Calculated properties

Formula; Symmetry; System; Functional; Remark; Result; experiment
NaAg3TiS4; P-43m, no. 215; -; r2SCAN meta-GGA; -; "orientation-averaged phonon thermal conductivity at 300 K 1.507 W m-1 K-1; orientation-averaged phonon thermal conductivity at 300 K for isotopically pure material 1.512 W m-1 K-1"; -
Mg6GeO8; Fm-3m, no. 225; at 6 gigapascals; PET-OMat-S (machine-learned potential); -; "orientation-averaged phonon thermal conductivity at 300 K 16.41 W m-1 K-1; orientation-averaged phonon thermal conductivity at 300 K for isotopically pure material 16.94 W m-1 K-1"; -
1T-tin diselenide; P-3m1, no. 164; -; r2SCAN+D3(BJ); doubtful: two programs disagree under rVV10; "orientation-averaged phonon thermal conductivity at 300 K 6.945 W m-1 K-1; lattice thermal conductivity in the c direction at 300 K 1.311 W m-1 K-1; orientation-averaged phonon thermal conductivity at 300 K for isotopically pure material 7.077 W m-1 K-1"; thermal conductivity = 6.9 W/(m K) (single crystal, in the basal plane, 300 K, laser flash), thermal conductivity = 0.9 W/(m K) (single crystal, along c, 300 K, laser flash)
lithium zinc phosphide (LiZnP); F-43m, no. 216; -; PET-MAD-S 1.6 (machine-learned potential); -; "orientation-averaged phonon thermal conductivity at 300 K 9.517 W m-1 K-1; orientation-averaged phonon thermal conductivity at 300 K for isotopically pure material 9.798 W m-1 K-1"; -